{"compound": "tantalum boride Ta2B", "space_group": "I4/mcm", "method": "DFT (r2SCAN)", "volume per atom [Å3/atom]": 13.6, "expt.": "volume 13.56 Å³/atom (diffraction)"}
{"compound": "cesium gold oxide Cs3AuO", "space_group": "P63/mmc", "method": "hybrid DFT (HSE06)", "volume per atom [Å3/atom]": 40.6, "expt.": "volume 37.49 Å³/atom (diffraction)"}
{"compound": "strontium magnesium oxide SrMg5O6", "space_group": "C2/m", "method": "hybrid DFT (HSE06)", "volume per atom [Å3/atom]": 10.7}
{"compound": "V5InBC", "space_group": "Imm2", "method": "vdW-DF2", "volume per atom [Å3/atom]": 13.3}
{"compound": "beryllium zinc telluride BeZnTe2", "space_group": "I-42d", "method": "DFT-PBEsol", "volume per atom [Å3/atom]": 24.8}
{"compound": "Hf-Ag-Au-Cu compound Hf4AgAu3Cu16", "space_group": "P-43m", "method": "DFT-PBEsol", "volume per atom [Å3/atom]": 13.4}
{"compound": "Fe-Co-Ga compound Fe2Co3Ga", "space_group": "P-3m1", "method": "DFT (r2SCAN)", "volume per atom [Å3/atom]": 11.4}
{"compound": "Ba-Sr-Ga-Al compound BaSrGa6Al2", "space_group": "P4mm", "method": "DFT-PBEsol", "volume per atom [Å3/atom]": 21.8}
{"compound": "Ru-Rh-Pt compound Ru2Rh3Pt2", "space_group": "C2/m", "method": "BEEF-vdW", "volume per atom [Å3/atom]": 14.6}
{"compound": "BaSrRh6Zn4", "space_group": "P6/mmm", "method": "BEEF-vdW", "volume per atom [Å3/atom]": 18.7}
{"compound": "rubidium lithium zinc sulfide RbLiZnS2", "space_group": "I-4m2", "method": "DFT (r2SCAN)", "volume per atom [Å3/atom]": 21.6}
{"compound": "Pt5PbP", "space_group": "P4/mmm", "method": "hybrid DFT (HSE06)", "volume per atom [Å3/atom]": 16.3}